1. tetragonal Ti3Ni13 (P4/mmm, #123): DFT (PBEsol) mass per unit volume 8.52 g cm⁻³, energy relative to the most stable decomposition products 22 meV atom⁻¹, DOS(E_F) 0.84 per eV per atom
2. monoclinic TaNb2C2 (C2/c, #15): DFT (r2SCAN) modulus of elasticity in shear 138 GPa, tensile modulus 348 GPa
3. Ti2NbZn (I4/mmm), (001) surface: r2SCAN+rVV10 specific surface energy 2.18 J m-2
4. FeIn3Ti2O10 (P21): r2SCAN+U mass per unit volume 5.96 g cm⁻³, energy relative to the most stable decomposition products 11 meV atom⁻¹
5. AgIn3P2Te2 (P-4m2): AMSET without the carriers' screening of phonons (r2SCAN's bands fitted to HSE06's, with spin-orbit coupling) AMSET hole drift mobility at room temperature 282 cm² V⁻¹ s⁻¹, AMSET-calculated p-type power factor maximized over carrier concentration at room temperature 5.1 μW/(cm K²), p-type Seebeck coefficient S (10¹⁹ cm⁻³, 300 K, AMSET) 172 μV K⁻¹, ZT_max (p-type, T = 300 K, κ_ph assumed) 0.12, AMSET-calculated p-type mobility at room temperature along the axis with the second-highest mobility 369 cm² V⁻¹ s⁻¹, intrinsic hole–polar-phonon scattering rate at room temperature 16.7 per ps
6. monoclinic BaCo3(P2O7)2 (P21/c, #14): r2SCAN+U mass per unit volume 4.13 g cm⁻³, energy relative to the most stable decomposition products -7 meV atom⁻¹
7. orthorhombic HfZrC (Imma, #74): DFT (r2SCAN) mass per unit volume 9.20 g cm⁻³, energy relative to the most stable decomposition products 11 meV atom⁻¹, E_coh 7.31 eV per atom, DOS(E_F) 0.31 per eV per atom
8. trigonal TiV6Mo5 (P3m1, #156): DFT (r2SCAN) modulus of elasticity in shear 67 GPa, tensile modulus 181 GPa
9. RuBe4 (Cmcm), (150) surface: DFT (r2SCAN) specific surface energy 2.20 J m-2
10. rhombohedral Y6RuO12 (R-3, #148): DFT (r2SCAN) mass per unit volume 5.38 g cm⁻³, energy relative to the most stable decomposition products 15 meV atom⁻¹, E_coh 6.70 eV per atom
11. orthorhombic UCoNi (Imma, #74): DFT (r2SCAN) cell volume per atom 14.1 Å^3/atom
12. monoclinic Ge2Te3 (C2/m, #12): DFT (r2SCAN) cell volume per atom 38.9 Å^3/atom
13. tetragonal KCuSe2 (P-421m, #113), nonmagnetic calculation: rev-vdW-DF2 heat of formation -0.45 eV per atom
14. Hf6O2N (P-31m): DFT (r2SCAN) magnetic moment 0.00 μB per atom
15. monoclinic ordered ZnSiAs1.5P0.5 (C2, #5): r2SCAN+rVV10 magnetic moment 0.00 μB per atom
16. Mn2VAl (Fm-3m): DFT (r2SCAN) cell volume per atom 13.9 Å^3/atom
17. orthorhombic Bi2O2(BO3) (Cmc21, #36): G0W0 from r2SCAN Fermi-level band narrowing in r2SCAN-based single-shot GW -3 %, width of the occupied bands in r²SCAN-based single-shot GW 7.32 eV, Z(E_F) from r2SCAN-based G0W0 0.576
18. Sr3Fe2MoO9 (C2/m): r2SCAN+U maximum local moment m_max 3.90 μB, magnetization 0.00 T, E(lowest non-FM order) − E(FM) -177 meV per magnetic atom
19. tetragonal ScZr2Ga2 (P4/mbm, #127): DFT (r2SCAN) bulk modulus 106 GPa
20. L21 Co2FeAl: r2SCAN+DMFT at 600 K with a fixed double counting, paramagnetic, with an assumed rate for phonons dc resistivity ρ at T = 600 K (DMFT) 209 μΩ-cm, thermopower S (DMFT, PM phase, 600 K) -24 μV K⁻¹
21. hexagonal YAuSi (P-62m, #189): DFT (r2SCAN) cell volume per atom 19.6 Å^3/atom; vs measured: YAuSi (P63mc): volume = 20.03 Å³/atom (diffraction)
22. monoclinic Nb8InC4 (C2/m, #12): DFT (r2SCAN) heat of formation -0.53 eV per atom
23. KAlF4 (P4/mbm): r2SCAN+rVV10 mass per unit volume 3.09 g cm⁻³, energy relative to the most stable decomposition products -2 meV atom⁻¹, E_coh 5.05 eV per atom
24. alpha-titanium nitride bromide (Pmmn, #59): HSE06+D3 magnetic moment 0.00 μB per atom
25. orthorhombic Ti5Ir (Cmmm, #65): Meep, on r2SCAN polarization extinction ratio (PER) of the wire grid at 193 nm 14.5 dB, WGP transmittance at 193 nm 29 %
26. orthorhombic Tb2TeS2 (Pnma, #62), temperature: 300: Boltzmann equation in the hybrid HSE06 orientationally averaged κ_ph at room temperature from the BTE with HSE06 force constants 1.98 W m⁻¹ K⁻¹, phonon thermal conductivity κ_ph at room temperature in the direction of poorest heat conduction, calculated with HSE06 1.43 W m⁻¹ K⁻¹, κ_L,max/κ_L,min (HSE06, 300 K) 2.04, HSE06 average phonon linewidth-to-frequency ratio at room temperature 2.2 %, off-diagonal share of the lattice thermal conductivity at room temperature in an HSE06 BTE calculation 8.21 %
27. Fe7Ni5 (P4/mmm): r2SCAN, from the optical spectrum free-carrier plasma energy 6.78 eV
28. orthorhombic Sr3Sn5 (Cmcm, #63), (101) facet: DFT (r2SCAN) work function φ 3.54 eV
29. hexagonal Ti5ZnGa3 (P63/mcm, #193), (11-22) facet: DFT (r2SCAN) work function φ 4.22 eV
30. cubic Ca4Bi3 (I-43d, #220): r2SCAN+rVV10 fully quasi-harmonic mean linear thermal expansivity at room temperature computed with r2SCAN 19.7 10⁻⁶/K, dispersion-corrected r²SCAN fraction of the positive part of CTE(300 K) compensated by modes with γ_i < 0 0.00 %, (∂P/∂T)_V (high-T limit, vdW-corrected r2SCAN) 2.05 MPa/K
31. tetragonal BaLaMgRuO6 (I-4, #82): hybrid DFT (HSE06) theoretical energy gap 2.48 eV
32. Zn2OS (I-42d): hybrid DFT (HSE06) theoretical smallest direct band-gap energy E_g,dir 2.48 eV, mass per unit volume 4.81 g cm⁻³, energy relative to the most stable decomposition products 72 meV atom⁻¹